Computed values

monoclinic LuOF was studied in DFT (PBEsol), where its static dielectric constant ε0 equals 10.4. Within rVV10, TiTe2S (space group P21/m) is found to have a volume per atom of 24.6 A^3/atom. ordered In0.5Ga0.5N (space group P3m1) was studied in B1WC, where its calculated minimum direct energy gap equals 1.467 eV. When In0.5Ga0.5N (alloy, wurtzite, P63mc) is measured, the band gap is 1.75 eV (film, 295 K, optical absorption). Zn3CdMg2O6 (space group P3m1) was studied in MS1, where its electron effective mass m* equals 0.26 m_0. Within PBEsol+SOC, Fe5Li (space group P4/mmm) is found to have a density of states within about 0.2 eV of the Fermi energy of 0.831 states/eV per atom, a highest spin moment of any atom of 2.526 μB and a maximum magnitude of the site-projected orbital moment of 0.056 μB. InAu3 (space group Pmm2) was studied in r2SCAN meta-GGA, where its electron-phonon interaction constant lambda equals 0.600 and its electron mean free path at room temperature equals 8.426 nm. Co2Fe3Zr (space group Imm2) was studied in DFT (PBEsol), where its volume per atom equals 12.5 A^3/atom. full-Heusler GaCo2Fe ((001) in-plane biaxial strain of +0.8%) was studied in HSE03, where its density of states within about 0.2 eV of the Fermi energy equals 0.676 states/eV per atom, its spin polarization near EF equals -62.31 %, its highest spin moment of any atom equals 3.246 μB, its total energy per atom referenced to zero strain equals -1.069 meV per atom and its direction-averaged in-plane stress σip (positive for tension) equals 0.565 GPa. Sr4O2IBr3 (space group Cm) was studied in DFT-LDA (remark: doubtful: it includes the strain energy of another functional's geometry), where its ΔHf equals -2.67 eV per atom. CuAgAsO4 (space group I-4) (+3% shear deformation between [100] and [001]) was studied in SevenNet-0 (machine-learned potential) (remark: without LO-TO splitting), where its highest optical phonon frequency at Γ equals 692 1/cm. TaNbCo2SiGe (space group I-4) was studied in DD-r2SCANH, where its calculated energy band gap equals 1.60 eV. TiNi4Au (space group F-43m) was studied in PET-OMat-S (machine-learned potential), where its lowest zone-center optical phonon frequency (negative if imaginary) equals 93.76 1/cm. Within r2SCAN+rVV10, TiSeTe (space group P3m1) (at the lattice parameters of MnSeTe) is found to have an average nearest-neighbor distance of 2.617 Å and an average Ti-site bond length (6 nearest neighbors) of 2.655 Å. Within DFT (PBEsol), MnFeGa2 (space group Fm-3m) is found to have a single-crystal elastic constant C12 of 162.3 GPa, a single-crystal elastic constant C44 of 96.19 GPa, a highest spin moment of any atom of 2.268 μB and a νH of 0.386. Sc3As2S (space group Immm) ((100) in-plane biaxial strain of -1%) was studied in r2SCAN meta-GGA, where its cell parameter a equals 3.834 Å, its unit cell dimension b equals 5.340 Å, its unit-cell parameter c equals 11.32 Å, its theoretical density equals 4.538 g cm⁻³, its average nearest-neighbor distance equals 2.670 Å and its shortest Sc–neighbor distance in the first coordination shell equals 2.670 Å. RbGeSbBr6 (space group P312) (+2% uniaxial strain along [0001]) was studied in DD-PBE0, where its calculated minimum direct energy gap equals 4.280 eV.